First-principles data

- SnSi2CGe2 [Imm2]: MACE-MPA-0 (machine-learned potential) (remark: doubtful: it relaxed to a cell whose proportions differ from the given one's by over 8%) volume 19.4 Å³ per atom
- A15 Cr3Si, under 4 GPa: SCAN volume 10.9 Å³ per atom [lab value: Cr3Si (Pm-3n) at ambient pressure: volume = 11.81 Å³/atom (diffraction)]
- β-Nb2N [P-31m], -2.4% biaxial strain in the (0001) plane: PET-OMAD-S (machine-learned potential) volume 12.9 Å³ per atom
- GdSmIr2B8 [I4/mmm]: PBE+U volume 11.3 Å³ per atom
- TiMoNi4 [F-43m]: PET-OMat-S (machine-learned potential) volume 12.4 Å³ per atom
- HfZrN2 [P4/mmm]: PET-OMat-S (machine-learned potential) volume 11.9 Å³ per atom
- CuPt-ordered GaAlAs2, under 1 GPa: GFN1-xTB (tight binding) volume 22.5 Å³ per atom
- Re2S3Se [P3m1], at 1.5 GPa: r2SCAN+D3(BJ) volume 17.8 Å³ per atom
- ScBN2 [R3]: PBE+D3(BJ) volume 11.7 Å³ per atom
- RbCr8O16 [P-1]: PBE+U volume 11.9 Å³ per atom
- hexagonal NbB2, biaxial ε∥ = -1.2%, (0001) plane: optB88-vdW volume 9.3 Å³ per atom
- cubic antiperovskite Ca3GeO [Pm-3m]: MACE-MPA-0 (machine-learned potential) volume 21.9 Å³ per atom [lab value: volume = 21.14 Å³/atom (diffraction)]
- TaSi2 [I4/mmm]: r2SCAN volume 14.5 Å³ per atom [lab value: TaSi2 (P6422): volume = 14.47 Å³/atom (diffraction)]
- HfZr2TiO8 [Pm], biaxial ε∥ = +1.2%, (001) plane: PET-MAD-S 1.6 (machine-learned potential) volume 11.5 Å³ per atom
- Na3As-type Li3P, biaxial ε∥ = +0.5%, (11-20) plane: MACE-MPA-0+D3(BJ) (machine-learned potential) volume 13.7 Å³ per atom [lab value: unstrained Li3P (P63/mmc): volume = 14.63 Å³/atom (167 K, diffraction)]
- BiCrNi2O6 [Ama2]: PBE+U volume 13.2 Å³ per atom